DFT results

EAM (force field) predicts that Co2Ta (Fd-3m) (at 6 GPa) has a volume of 12.6 Å³ per atom. Experimentally, Co2Ta (Fd-3m) at ambient pressure has a volume of 12.59 Å³/atom (diffraction).

N12-SX gives FeCdRbCsH6 (P3m1) an electron effective mass of 1.05 electron masses.

optPBE-vdW gives Al4MnY2Ge2 (I4/mmm) a magnetic moment of 0.15 μB per atom.

MS-B86bl gives RuTi6TeSe (P-62c) (remark: doubtful: it includes the strain energy of another functional's geometry) a formation energy of -0.55 eV per atom.

hybrid DFT (HSE06) gives Cu21RhIr2 (P2/m) a volume of 12.3 Å³ per atom.

MACE-MPA-0 (machine-learned potential) predicts that AlGaSc2N4 (I-4) (+3% uniaxial strain along [110], other dimensions held) has an energy relative to the unstrained cell of 6.832 meV/atom and a uniaxial stress, positive in tension of 5.476 GPa.

revTPSS predicts that SnMgO2 (Pmn21) (on the lattice of CdSnO2) has a hole mass (harmonic mean over directions) of 1.076 m_e.

PET-OMat-S (machine-learned potential) predicts that Pd4Ni4PtFeTi2 (P1) has a volume of 13.6 Å³ per atom.